Computed values

1. Cr1 Rh6 V1 (P4/mmm): r²SCAN maximum magnetic moment on an individual atom 2.65 μ_B, volume magnetization μ_0M 0.19 T, absolute DOS spin polarization at E_F 28 %, energy of the lowest non-ferromagnetic order relative to the ferromagnetic state 23 meV per magnetic atom
2. H1 Mn4 Na1 O4 (I4̄): HSE06 maximum magnetic moment on an individual atom 3.86 μ_B, volume magnetization μ_0M 0.00 T, energy of the lowest non-ferromagnetic order relative to the ferromagnetic state -177 meV per magnetic atom
3. Al3 N1 V5 (P6₃/mcm): r²SCAN maximum magnetic moment on an individual atom 1.27 μ_B, volume magnetization μ_0M 0.00 T, absolute DOS spin polarization at E_F 0.0 %
4. Ag1 F6 U1 (Ia3̄): r²SCAN+U (remark: the magnetic order is undecided) maximum magnetic moment on an individual atom 0.89 μ_B, volume magnetization μ_0M 0.09 T, energy of the lowest non-ferromagnetic order relative to the ferromagnetic state 0.0 meV per magnetic atom
5. CdI2-type MnI₂: r²SCAN maximum magnetic moment on an individual atom 4.55 μ_B, volume magnetization μ_0M 0.00 T, energy of the lowest non-ferromagnetic order relative to the ferromagnetic state -2 meV per magnetic atom; vs expt.: ordered moment = 4.6 μB (CdI2 type, for Mn, helimagnetic phase)
6. Cu1 Gd1 P3 Zn2 (P6₃/mmc): r²SCAN (remark: the magnetic order is undecided) maximum magnetic moment on an individual atom 6.98 μ_B, volume magnetization μ_0M 0.61 T, absolute DOS spin polarization at E_F 14 %, energy of the lowest non-ferromagnetic order relative to the ferromagnetic state 2 meV per magnetic atom
7. Co1 Cu1 F6 Rb1 (C2/c): r²SCAN maximum magnetic moment on an individual atom 2.97 μ_B, volume magnetization μ_0M 0.00 T, energy of the lowest non-ferromagnetic order relative to the ferromagnetic state -93 meV per magnetic atom
8. Ga1 Pa1 Pt1 (P6̄2m): r²SCAN (remark: the magnetic order is undecided) maximum magnetic moment on an individual atom 0.67 μ_B, volume magnetization μ_0M 0.17 T, absolute DOS spin polarization at E_F 47 %
9. K2 Ni1 O3 (Immm): r²SCAN+rVV10 maximum magnetic moment on an individual atom 1.07 μ_B, volume magnetization μ_0M 0.00 T, absolute DOS spin polarization at E_F 0.0 %, energy of the lowest non-ferromagnetic order relative to the ferromagnetic state -2 meV per magnetic atom
10. Cu1 Mn1 Se2 (Pna2₁): r²SCAN maximum magnetic moment on an individual atom 4.07 μ_B, volume magnetization μ_0M 0.52 T, absolute DOS spin polarization at E_F 100 %, energy of the lowest non-ferromagnetic order relative to the ferromagnetic state 65 meV per magnetic atom
11. TiFeCo3Ge2 (R3m): r²SCAN maximum magnetic moment on an individual atom 3.05 μ_B, volume magnetization μ_0M 0.65 T, absolute DOS spin polarization at E_F 100 %, energy of the lowest non-ferromagnetic order relative to the ferromagnetic state 13 meV per magnetic atom
12. Fe2VSi (Fm-3m): r²SCAN maximum magnetic moment on an individual atom 1.45 μ_B, volume magnetization μ_0M 0.00 T, absolute DOS spin polarization at E_F 0.0 %, energy of the lowest non-ferromagnetic order relative to the ferromagnetic state -88 meV per magnetic atom
13. MgV2O4 (Imma): r²SCAN+U maximum magnetic moment on an individual atom 1.50 μ_B, volume magnetization μ_0M 0.00 T, energy of the lowest non-ferromagnetic order relative to the ferromagnetic state -8 meV per magnetic atom; vs expt.: MgV2O4 (tetragonally distorted spinel, I-4m2): ordered moment = 0.47 μB (for V, neutron diffraction)
14. Chevrel LiMo₆Se₈: r²SCAN (remark: the magnetic order is undecided) maximum magnetic moment on an individual atom 0.05 μ_B, volume magnetization μ_0M 0.02 T, absolute DOS spin polarization at E_F 10 %, energy of the lowest non-ferromagnetic order relative to the ferromagnetic state 0.0 meV per magnetic atom
15. Li2 Ni3 O6 (C2/m): r²SCAN+U maximum magnetic moment on an individual atom 1.65 μ_B, volume magnetization μ_0M 0.00 T, energy of the lowest non-ferromagnetic order relative to the ferromagnetic state -5 meV per magnetic atom
16. Cd1 Cs4 F12 Ni3 (R3̄m): r²SCAN+U maximum magnetic moment on an individual atom 1.75 μ_B, volume magnetization μ_0M 0.00 T, energy of the lowest non-ferromagnetic order relative to the ferromagnetic state -1 meV per magnetic atom
17. Cr2 O6 V1 (P4₂/mnm): r²SCAN maximum magnetic moment on an individual atom 2.01 μ_B, volume magnetization μ_0M 0.68 T, absolute DOS spin polarization at E_F 100 %, energy of the lowest non-ferromagnetic order relative to the ferromagnetic state 20 meV per magnetic atom
18. Ca1 Mo2 O4 (I4̄m2): r²SCAN maximum magnetic moment on an individual atom 1.04 μ_B, volume magnetization μ_0M 0.00 T, energy of the lowest non-ferromagnetic order relative to the ferromagnetic state -395 meV per magnetic atom
19. Co1 Cs1 O2 (I4̄2d): r²SCAN+rVV10 maximum magnetic moment on an individual atom 2.53 μ_B, volume magnetization μ_0M 0.00 T, energy of the lowest non-ferromagnetic order relative to the ferromagnetic state -255.8 meV per magnetic atom; vs expt.: Co1 Cs1 O2 (Cmce): ordered moment = 2.628 μB (for Co, 300 K, neutron powder diffraction)
20. Mn1 Pt2 Rh1 (P4/mmm): r²SCAN maximum magnetic moment on an individual atom 4.00 μ_B, volume magnetization μ_0M 0.00 T, absolute DOS spin polarization at E_F 0.0 %, energy of the lowest non-ferromagnetic order relative to the ferromagnetic state -60 meV per magnetic atom
21. Mn1 Se1 (P4/nmm): HSE06 maximum magnetic moment on an individual atom 4.33 μ_B, volume magnetization μ_0M 0.00 T, energy of the lowest non-ferromagnetic order relative to the ferromagnetic state -245 meV per magnetic atom
22. Fe1 Nb2 O6 (P4₂/mnm): PBE maximum magnetic moment on an individual atom 3.37 μ_B, volume magnetization μ_0M 0.00 T, energy of the lowest non-ferromagnetic order relative to the ferromagnetic state -3 meV per magnetic atom; vs expt.: Fe1 Nb2 O6 (Pbcn): ordered moment = 3.87 μB (for Fe, 4.2 K)
23. Br3 Mo1 (P6̄2m): r²SCAN+rVV10 maximum magnetic moment on an individual atom 1.88 μ_B, volume magnetization μ_0M 0.00 T, energy of the lowest non-ferromagnetic order relative to the ferromagnetic state -529.5 meV per magnetic atom
24. TlRuBrF5 (P21/m): r²SCAN+rVV10 maximum magnetic moment on an individual atom 1.42 μ_B, volume magnetization μ_0M 0.00 T, energy of the lowest non-ferromagnetic order relative to the ferromagnetic state -67 meV per magnetic atom
25. B3 Co1 Ti1 (Imma): r²SCAN maximum magnetic moment on an individual atom 0.14 μ_B, volume magnetization μ_0M 0.02 T, absolute DOS spin polarization at E_F 4 %, energy of the lowest non-ferromagnetic order relative to the ferromagnetic state 0.0 meV per magnetic atom
26. Co3 O10 V2 (R3̄m): r²SCAN (remark: the magnetic order is undecided) maximum magnetic moment on an individual atom 0.24 μ_B, volume magnetization μ_0M 0.06 T, absolute DOS spin polarization at E_F 100 %, energy of the lowest non-ferromagnetic order relative to the ferromagnetic state 0.0 meV per magnetic atom
27. F5 Mn1 Na1 (Immm): r²SCAN+U maximum magnetic moment on an individual atom 2.43 μ_B, volume magnetization μ_0M 0.00 T, energy of the lowest non-ferromagnetic order relative to the ferromagnetic state -9 meV per magnetic atom
28. K2MoCl6 (I4/m): r²SCAN+U+rVV10 maximum magnetic moment on an individual atom 1.44 μ_B, volume magnetization μ_0M 0.00 T, energy of the lowest non-ferromagnetic order relative to the ferromagnetic state -3 meV per magnetic atom
29. Li2Fe3O4(AsO4) (Imm2): r²SCAN+U maximum magnetic moment on an individual atom 3.79 μ_B, volume magnetization μ_0M 0.41 T, energy of the lowest non-ferromagnetic order relative to the ferromagnetic state -245 meV per magnetic atom
30. Fe1 H1 O4 P1 (P2₁): r²SCAN+U maximum magnetic moment on an individual atom 3.37 μ_B, volume magnetization μ_0M 0.00 T, energy of the lowest non-ferromagnetic order relative to the ferromagnetic state -8.9 meV per magnetic atom
31. Ac₃CmSb₄ (I4/mmm): r²SCAN maximum magnetic moment on an individual atom 6.94 μ_B, volume magnetization μ_0M 0.00 T, absolute DOS spin polarization at E_F 0.0 %, energy of the lowest non-ferromagnetic order relative to the ferromagnetic state -5 meV per magnetic atom
32. F6 Fe1 K1 Ni1 (P4₂/mmc): r²SCAN+U maximum magnetic moment on an individual atom 4.05 μ_B, volume magnetization μ_0M 0.00 T, energy of the lowest non-ferromagnetic order relative to the ferromagnetic state -106 meV per magnetic atom